Computed values

[DFT-r2SCAN] B2FeMnSc [I-4m2], N_i^0, 25 atoms per supercell, pure elements as reference (remark: doubtful): ΔEf = -0.42 eV
[DFT-r2SCAN] SrMg6La5, (001) film, about 8 Å thick ({110} on the underlying cubic axes), with Lu for the outermost La: work function Φ = 3.49 eV
[DFT-r2SCAN] La8NP3Te4 [R-3m], P_Te^0 (site 2 of 2), cell size N_atoms = 32: electronic density of states near the Fermi level (within about 0.4 eV) = 0.381 states/eV per atom
[DFT-HSE06] (110) Ba2LuO6W surface [Fm-3m], 11.7 Å thin film: theoretical E_gap = 0.00 eV
[DFT-r2SCAN] Ir6LaSi6Sr2 [Fmmm]: heat of formation = -1.02 eV per atom
[DFT-r2SCAN] As5Ga6N [P31m]: vt (polycrystal) = 3.103 km/s, Debye characteristic temperature from elastic data = 374.9 K
[DFT-PBEsol] Nb2B3 [C2/c]: electronic density of states near the Fermi level (within about 0.4 eV) = 0.282 states/eV per atom
[DFT-HSE06] ClI2Rh, freestanding sheet: theoretical maximum bandgap in the neighbourhood of the Fermi energy = 2.466 eV, theoretical occupied-unoccupied gap = 2.466 eV
[v2-sregTM] IrRhSi2Zn4, film, in (11-20) orientation,, approximately 8 Å thick, with Pt on the outermost Ir sites: electronic density of states near the Fermi level (within about 0.2 eV) = 0.201 states/eV per atom
[DFT-r2SCAN] (010) As2Sc3Se surface [Immm], 10.8 Å thin film: work function Φ = 3.50 eV
[vdW-DF2] Ca2La3Ir2 [C2/m]: electronic density of states near the Fermi level (within about 0.2 eV) = 0.798 states/eV per atom
[PBEsol0] hexagonal perovskite Ba3LaO9Ru2: theoretical maximum bandgap in the neighbourhood of the Fermi energy = 2.068 eV, theoretical occupied-unoccupied gap = 2.068 eV, largest atomic spin magnetic moment = 1.597 μ_B; vs experimental value: ordered moment = 1.4 μB (6-layer polytype, for Ru, 1.6 K, neutron powder diffraction)
[HSE06+D3(BJ)] HfSTe [P3m1]: theoretical minimum direct band gap = 1.136 eV
[DFT-r2SCAN] Ga6N5P [R3], Vac_Ga^0 (site 3 of 4), cell size N_atoms = 24: average outward displacement of the defect's nearest neighbors = -0.678 Å, maximum host-atom displacement = 1.943 Å
[DFT-PBEsol] Na4NiO6Te [P-1], Vac_Na^0 (site 5 of 5), cell size N_atoms = 48 (remark: doubtful): theoretical maximum bandgap in the neighbourhood of the Fermi energy = 0.744 eV
[DFT-PBEsol] B5H3O11Sr2 [C2], Vac_H^0 (2-fold site), cell size N_atoms = 42: net spin magnetization integrated over the cell = 1 μ_B, largest atomic spin magnetic moment = 0.318 μ_B
[DFT-PBEsol] Cu3P8SiSn3Zn [C2]: electronic density of states near the Fermi level (within about 0.4 eV) = 0.414 states/eV per atom, energy relative to the composition-weighted average of Zn4Sn3SiP8 and Cu4Sn3SiP8 in their C2 forms = 10.77 meV atom⁻¹
[BEEF-vdW] (100) BaMg2Sn2 surface [P4/nmm], 9.7 Å thin film: work function Φ = 3.66 eV
[optB86b-vdW] CoIrTi4 [P4/mmm], W_Ti (next to 4 Co, 1 Ir and 9 Ti), 1 of 16 replaced (remark: doubtful: it includes the strain energy of another functional's geometry): ΔE_sub = 0.60 eV
[DFT-r2SCAN] (11-20) Ba3NSn surface [P63/mmc], 11.3 Å thin film: work function Φ = 2.24 eV
[SevenNet-l3i5 (machine-learned potential)] Sr4AgAu3Bi4 [P-43m]: average volume per atom = 31.0 Å^3/atom
[optB88-vdW] Al3Co [P63/mmc]: electronic density of states near the Fermi level (within about 0.4 eV) = 0.221 states/eV per atom
[DFT-r2SCAN] Hf4InC2Sb [P-6m2], (11-20) surface, 6.7 Å film: E_surf = 1.98 J/m²
[DFT-HSE06] YCuO3 [Pbcm], S substituting for O (next to 2 Cu), 1 in 24: ΔE_sub = 2.23 eV